Calculated properties

GGA-PBE predicts that cryolite-type Na3InF6 has a cell volume per atom of 14.3 Å³ per atom. r2SCAN+rVV10 predicts that triclinic RbC4PO3 (space group P1, no. 1) has a G of 38 GPa and a Young's modulus E of 96 GPa. r2SCAN meta-GGA predicts that FeOBr (space group Pmmn) has a cell volume per atom of 18.5 Å³ per atom. r2SCAN meta-GGA predicts that hexagonal LiOs2B (space group P6_3/mmc, no. 194) has a largest local moment of 0.22 μ_B, a saturation magnetization of 0.15 T, a modulus of the electron spin polarization P(EF) of 22 % and an energy of the lowest non-ferromagnetic order relative to the ferromagnetic state of 1 meV per magnetic atom. r2SCAN+rVV10 gives LuAuTe2 (space group R-3m) an E_form of -0.73 eV atom⁻¹. r2SCAN meta-GGA predicts that tetragonal YScCu2Ga (space group P4_2/mnm, no. 136) has a net magnetic moment μ of 0.00 μB per atom. G0W0 with spin-orbit coupling gives TlAu(NO2)2 (space group P-1) a calculated electronic band gap of 2.95 eV. r2SCAN meta-GGA gives orthorhombic CuCl2 (space group Pbca, no. 61) a maximum altermagnetic spin splitting of 0.05 eV, an avg. altermagnetic splitting ΔE_avg of 0.007 eV and an altermagnetic (AM) stabilisation energy ΔE = min(E_non-AM) − min(EAM) of 0.3 meV per magnetic atom. PBEsol+DMFT at 600 K, paramagnetic gives Ba2FeWO6 (space group P-6m2) (double counting: following, kelvin: 600) a calculated paramagnetic-phase band gap from dynamical mean-field theory of 1.2 eV, a largest screened local moment along one axis from paramagnetic DMFT of 4.7 μ_B and a maximum DMFT instantaneous local moment √⟨m_z²⟩ of 4.73 μ_B. HSE06 hybrid DFT gives triclinic Ca4TiN4 (space group P-1, no. 2) an E_form of -1.17 eV atom⁻¹. GGA-PBE gives orthorhombic Ir4ZnB3 (space group Pmmm, no. 47) an E_form of -0.26 eV atom⁻¹. r2SCAN meta-GGA predicts that hexagonal LiTaN2 (space group P6_3/mmc, no. 194) (without spin polarization) has a cell volume per atom of 10.3 Å³ per atom. r2SCAN meta-GGA predicts that monoclinic Li3BN2 (space group P2_1/c, no. 14) has a cell volume per atom of 9.3 Å³ per atom. When Li3BN2 (P42/mnm) is measured, the volume is 9.45 Å³/atom (diffraction). r2SCAN+U gives cubic CsMnCl3 a ρ_calc of 3.61 g/cm^3 and an E_compound − E_competing phases of 11 meV per atom. Experimentally, CsMnCl3 (CsMnCl3 I (rhombohedral, 9-layer), R-3m) has a density of 3.48 g/cm³ (immersion). HSE06 hybrid DFT gives monoclinic Sn2P2S6 (space group Pc, no. 7) a calculated electronic band gap of 2.58 eV. r2SCAN meta-GGA predicts that CH3NH3GeCl3 (space group R3m) has an E_form of -0.59 eV atom⁻¹. r2SCAN+rVV10 predicts that rhombohedral Bi2Ge7Te10 (space group R-3m, no. 166) has an E_form of -0.08 eV atom⁻¹. r2SCAN+rVV10 predicts that Li5NSe (space group P-6m2) has an E_form of -0.72 eV atom⁻¹. r2SCAN+rVV10 gives tetragonal KCaOs4P4 (space group P4/mmm, no. 123) a ρ_calc of 8.91 g/cm^3, a crystal binding energy relative to isolated atoms of 5.76 eV atom⁻¹ and a density of states at the Fermi energy of 0.257 per eV per atom. HSEsol gives monoclinic LuAgMg3S5 (space group Cm, no. 8) a calculated electronic band gap of 2.83 eV. r2SCAN+U fit to orders, Monte Carlo gives orthorhombic NiMnTiO4 (space group Imma, no. 74) (transition: Curie) a TC (energy-mapping method) of 70 K. r2SCAN+U predicts that orthorhombic Al3MoO6 (space group Pna2_1, no. 33) has a ρ_calc of 4.60 g/cm^3 and an E_compound − E_competing phases of 59 meV per atom. r2SCAN meta-GGA gives trigonal Li3Co2Ga4 (space group P-3m1, no. 164) a net magnetic moment μ of 0.00 μB per atom. HSEsol gives orthorhombic Ca2PdN2 (space group Immm, no. 71) a cell volume per atom of 14.7 Å³ per atom. r2SCAN meta-GGA gives cubic NaAsF6 (space group Fm-3m, no. 225) a net magnetic moment μ of 0.00 μB per atom. r2SCAN meta-GGA predicts that cubic Fe3Ni20B6 (space group Fm-3m, no. 225) has a ρ_calc of 8.37 g/cm^3, an E_compound − E_competing phases of -8 meV per atom, a crystal binding energy relative to isolated atoms of 5.21 eV atom⁻¹ and a density of states at the Fermi energy of 0.53 per eV per atom. r2SCAN meta-GGA gives Co2HfIn (space group Fm-3m) a cell volume per atom of 15.3 Å³ per atom. r2SCAN meta-GGA predicts that hexagonal NiRu2Be3 (space group P6_3/mmc, no. 194) has a cell volume per atom of 9.9 Å³ per atom. r2SCAN+rVV10 predicts that Ag2Te (space group P212121) has a cell volume per atom of 22.7 Å³ per atom. In the lab, Ag2Te (P21/c) shows a volume of 22.58 Å³/atom (295 K, diffraction). GGA-PBE predicts that CeYS2 (space group R-3m) has a cell volume per atom of 22.2 Å³ per atom. PBEsol+DMFT at 600 K with J = 0.5 eV, paramagnetic gives tetragonal La3Ni2O6 (space group I4/mmm, no. 139) (j: 0.5, double counting: following, kelvin: 600) a calculated paramagnetic-phase band gap from dynamical mean-field theory of 0.0 eV, a ratio of the DMFT effective mass to the band mass of 2.3, a DMFT-calculated electronic heat capacity coefficient per f.u. of 11.6 mJ/(mol K²), a largest screened local moment along one axis from paramagnetic DMFT of 0.3 μ_B and a maximum DMFT instantaneous local moment √⟨m_z²⟩ of 0.97 μ_B. r2SCAN+rVV10 gives anti-K2NiF4-type Sr4P2O a cell volume per atom of 26.1 Å³ per atom.